Simulation summary

PET-OMAD-S (machine-learned potential) run on Rh, at 20 GPa finished: compression modulus = 400 GPa; vs experimental value: Rh (Fm-3m) at ambient pressure: bulk modulus 282 GPa (298 K)
DFT (PBEsol) run on wurtzite ZnSe [P63mc] finished: second-order elastic constant C13 = 38.32 GPa, second-order elastic constant C33 = 124.5 GPa, second-order elastic constant C44 = 23.28 GPa, Poisson's ratio (Hill) = 0.313, longitudinal sound velocity vl (polycrystalline) = 4.372 km/s, shear sound speed (polycrystalline) = 2.282 km/s; vs experimental value: ZnSe (F-43m): Poisson's ratio 0.28 (polycrystal, CVD), longitudinal speed of sound 4.27 km/s (298 K), transverse speed of sound 2.46 km/s
PET-MAD-S 1.6 (machine-learned potential) run on RuWMo2 [Fm-3m] finished: lowest zone-center optical phonon frequency (negative if imaginary) = 88.59 cm-1
HSE06+D3(BJ) run on InN, -1.6% biaxial strain in the (0001) plane finished: calculated energy gap = 0.72 eV; vs experimental value: unstrained InN (P63mc): band gap 0.7 eV (photoluminescence)
DFT (PBEsol) run on Ta2Si [I4/mcm] finished: V/N = 15.8 A^3/atom
DFT-LDA run on rock-salt SrS finished: shear modulus (VRH average) = 37.09 GPa, VRH-averaged elastic modulus E = 91.90 GPa, second-order elastic constant C11 = 137.8 GPa, second-order elastic constant C12 = 19.06 GPa, second-order elastic constant C44 = 26.81 GPa, Poisson's ratio (Hill) = 0.239
DFT (r2SCAN) run on C15 SrRh2 finished: average DOS within approximately ±0.2 eV of the Fermi level = 1.047 states/eV per atom, free-carrier plasma energy averaged over all directions = 4.489 eV, direction-averaged ρλ = 9.447 10⁻¹⁶ Ω m²
DFT (r2SCAN) run on antifluorite Na2Se [Fm-3m], -1% biaxial strain in the (110) plane finished: calculated minimum direct band gap = 2.679 eV
PET-OMat-S (machine-learned potential) run on ZrSiC2 [P3m1] finished: compression modulus = 161 GPa
DFT (PBEsol) run on ordered Ge0.5Si0.5C [P-4m2], +2% biaxial strain in the (100) plane finished: compression modulus = 177 GPa
DFT (PBEsol) run on BeZnS2 [P-4m2] finished: Debye temperature (elastic) = 476.0 K
DFT-LDA run on perovskite KZnF3 [Pm-3m] (remark: without LO-TO splitting) finished: top zone-centre optical mode = 467 cm-1; vs experimental value: highest zone-centre phonon 408 cm⁻¹ (at room temperature, by infrared reflectivity, on a single crystal)